{"compound": "rhombohedral ordered GaP0.75As0.25", "space_group": "R3m", "method": "r2SCAN meta-GGA", "calculated widest gap near the Fermi level [eV]": 1.638, "calculated gap between filled and empty levels [eV]": 1.638, "measured": "GaP0.75As0.25 (alloy, F-43m): band gap 2.12 eV (300 K, indirect, single-crystal epitaxial film, optical measurement)"}
{"compound": "In2SnO5", "space_group": "Cmcm", "method": "SG4", "calculated band gap [eV]": 1.46}
{"compound": "monoclinic Ga2Ti5Zn", "space_group": "C2/m", "system": "Au_{Zn} center, 1 in 4", "method": "DFT (PBEsol)", "density of states within about 0.4 eV of the Fermi level [states/eV per atom]": 0.970}
{"compound": "hexagonal Al5Ba4GaSr", "space_group": "P-6m2", "system": "In_{Ga} center, 1 in 4", "method": "r2SCAN meta-GGA", "density of states within about 0.4 eV of the Fermi level [states/eV per atom]": 0.615}
{"compound": "Y2ZnAl", "space_group": "P4/mmm", "system": "neutral H interstitial, 32-atom cell", "method": "SOGGA", "density of states within about 0.4 eV of the Fermi level [states/eV per atom]": 0.608}
{"compound": "rhombohedral SrTiO3 (STO)", "space_group": "R-3", "system": "(11-20)-oriented surface, 5.4 Å film", "method": "HSE06 hybrid DFT", "calculated smallest direct gap [eV]": 5.213, "measured": "bulk SrTiO3 (cubic perovskite, Pm-3m): smallest direct gap 3.77 eV (single crystal, 300 K, spectroscopic ellipsometry)"}
{"compound": "tetragonal Ge (germanium)", "space_group": "P4_32_12", "system": "Nb_{Ge} center (site 2 of 2), 1 in 24", "method": "OFR2", "remark": "doubtful: it includes the strain energy of another functional's geometry", "substitution energy [eV]": 2.27}
{"compound": "tetragonal Au2SnTi", "space_group": "P4/mmm", "system": "neutral Ti_{Au} center, 32-atom cell", "method": "r2SCAN meta-GGA", "density of states within about 0.4 eV of the Fermi level [states/eV per atom]": 0.679}
{"compound": "monoclinic Cu2FeSc8", "space_group": "C2/m", "method": "DFT (PBEsol)", "density of states within about 0.4 eV of the Fermi level [states/eV per atom]": 0.844, "shear modulus (Hill average) [GPa]": 33.85, "Young's modulus (Hill average) [GPa]": 88.70, "Poisson's ratio (Hill average)": 0.310, "longitudinal speed of sound in a polycrystal [km/s]": 5.365, "transverse speed of sound in a polycrystal [km/s]": 2.815}
{"compound": "monoclinic Cs2MnCl4 (cesium tetrachloromanganate(II))", "space_group": "C2/m", "system": "Bi_{Mn} center, 1 in 4", "method": "HSE06 hybrid DFT", "calculated widest gap near the Fermi level [eV]": 1.882, "calculated gap between filled and empty levels [eV]": 1.236, "net spin moment of the cell [μB]": 4, "largest spin moment on one atom [μB]": 4.557}
{"compound": "hexagonal PdSe2Zr6", "space_group": "P-62m", "method": "PET-MAD-S 1.6 (machine-learned potential)", "volume [Å³/atom]": 20.1}
{"compound": "trigonal Co8IrNi3", "space_group": "P3m1", "system": "Mn_{Ni} center (site 3 of 3), 16.7% Mn", "method": "r2SCAN meta-GGA", "lattice constant a [Å]": 2.540, "lattice constant c [Å]": 24.20, "mean distance from the doped site to its 12 nearest neighbours [Å]": 2.546, "change in volume per atom [%]": 1.164}
{"compound": "triclinic ordered MoSSe0.75Te0.25", "space_group": "P1", "system": "As_{S} center (site 1 of 4), 1 in 8", "method": "HSE06+D3(BJ)", "calculated gap between filled and empty levels [eV]": 0.000}
{"compound": "BeS2Zn", "system": "thin film exposing the (11-20) face, about 7 Å thick ({110} on the underlying cubic axes), with O for the outermost S", "method": "TASK", "ionization energy [eV]": 6.15}
{"compound": "rhombohedral ordered ScP0.5As0.5", "space_group": "R-3m", "system": "Se_{P} center, 1 in 13", "method": "optPBE-vdW", "remark": "doubtful: it includes the strain energy of another functional's geometry", "substitution energy [eV]": -0.83}
{"compound": "rhombohedral CrHf2Mo3", "space_group": "R-3m", "system": "Fe_{Cr} center, 1 in 4", "method": "r2SCAN meta-GGA", "remark": "doubtful", "density of states within about 0.4 eV of the Fermi level [states/eV per atom]": 0.630, "spin polarisation near the Fermi level [%]": 3.90, "net spin moment of the cell [μB]": 0.304, "largest spin moment on one atom [μB]": 2.459}